Crystal & Space group & System & Functional & Remark & Result & experimental value \\
\hline
K2PtAs2 & Cmcm & (100) surface, 6.3 Å film & LDA & doubtful: it includes the strain energy of another functional's geometry & surface energy 0.26 J/m² & - \\
LT-GePtTi & - & - & HSE06 & - & theoretical widest band gap in the vicinity of the Fermi level 1.643 eV; theoretical HOMO-LUMO energy gap ΔE$_{HL}$ 1.643 eV & - \\
(100) Au$_3$Pt surface & I4/mmm, tetragonal & film 4.1 angstroms in thickness & r²SCAN & - & density of electronic states g(E) within roughly 0.2 eV on either side of the Fermi level 0.547 states/eV per atom & - \\
WPt5Cu4 & P4/mmm & (101) surface, 10.9 Å film & PBEsol & - & density of electronic states g(E) within roughly 0.2 eV on either side of the Fermi level 0.804 states/eV per atom & - \\
PdAu2Zn6 & C2/m & (100) surface, 8.3 Å film & mBEEF & doubtful & density of electronic states g(E) within roughly 0.2 eV on either side of the Fermi level 0.346 states/eV per atom & - \\
Hf$_4$S$_9$TeV & P3m1, trigonal & v$_\text{S}^{×}$ defect (site 2 of 9), 45-atom simulation cell, with respect to the elemental phases & HSE06+D3(BJ) & doubtful: it includes the strain energy of another functional's geometry & defect formation enthalpy ΔH$_f$ 4.76 eV & - \\
Ca2AgZn4Ge3 & P-4m2 & neutral Ag-on-Zn antisite (site 3 of 3), 30-atom cell & LDA & - & density of electronic states g(E) within roughly 0.4 eV on either side of the Fermi level 0.283 states/eV per atom & - \\
FeAl & Imma & - & r²SCAN & - & cell volume per atom 12.7 Å³ per atom & FeAl (Pm-3m): volume = 12.32 Å³/atom (diffraction) \\